Co2 Pt1 Y5 (space group Fmmm), neutral platinum-on-cobalt antisite, 32-atom supercell, referenced to the pure elements | r2SCAN meta-GGA | formation energy -2.5 eV
Ni3 Sn1 (space group P6_3/mmc), beryllium substituting for tin, sublattice concentration 1/6 | HSE06 hybrid DFT | substitution energy 1.0 eV
Ga1 Mg8 (001) (space group I4/mmm), d_slab = 6.6 Å | r2SCAN meta-GGA | density of states within about 0.2 eV of the Fermi level 0.575 states/eV per atom
wurtz-stannite MgCu2SiS4 | RS-DDH | calculated widest gap near the Fermi level 3.182 eV | calculated gap between filled and empty levels 3.182 eV [lab value: band gap 3.2 eV (powder, UV/Vis/NIR diffuse reflectance)]
Co1 Ga1 Ru1 Ta1 (space group F-43m), neutral missing ruthenium atom, periodic cell with 32 atoms | PBEsol+DMFT | largest lasting moment of a d shell in the paramagnet 0.609 μB | largest instantaneous moment of a d shell 1.510 μB
Ca2MgIn6, (10-10) film, about 11 Å thick (on the ordered crystal's own axes), with Tl for the outermost In | optB88-vdW | work function 3.6 eV
Au1 Pd1 (space group C2/m), zinc substituting for gold, sublattice concentration 1/18 | vdW-DF-C09 (remark: doubtful: it includes the strain energy of another functional's geometry) | substitution energy -1.2 eV
Au1 La5 Ru2 (space group Fmmm), neutral missing gold atom, 32-atom supercell, referenced to the pure elements | GGA-PBEsol | formation energy 2.3 eV
moganite (SiO2), lithium substituting for silicon (site 2 of 2), sublattice concentration 1/18 | HSE06 hybrid DFT | substitution energy 11.3 eV
TbC3O6H3 (space group R3m) | PBEsol+U | largest spin moment on one atom 5.896 μB [lab value: ordered moment 8.86 μB (for Tb, 1.5 K, neutron powder diffraction in a 3 T field)]
Co1 Pd1 Ru2 Si6 W2 (space group Fmm2) | r2SCAN meta-GGA | calculated band gap 0.0 eV
Ti3 W2 Zn1 (110) (space group P4/mmm), d_slab = 9.0 Å | WC (remark: doubtful: it includes the strain energy of another functional's geometry) | surface energy 2.6 J/m²
Sr4Rh2Au2CN (space group I4/mmm) | r2SCAN meta-GGA | formation energy -0.6 eV per atom
Au5 Bi4 Cu1 (110) (space group I4), d_slab = 12.1 Å | GGA-PBEsol | density of states within about 0.2 eV of the Fermi level 0.496 states/eV per atom
Mo2 Ta5 (0001) (space group R-3m), d_slab = 13.0 Å | HSE06 hybrid DFT | density of states within about 0.2 eV of the Fermi level 0.926 states/eV per atom
ordered Hf0.5Zr0.5MoO5 (space group P-1) | HSE06 hybrid DFT (remark: doubtful: it relaxed to a cell whose proportions differ from the given one's by over 8%) | calculated band gap 3.7 eV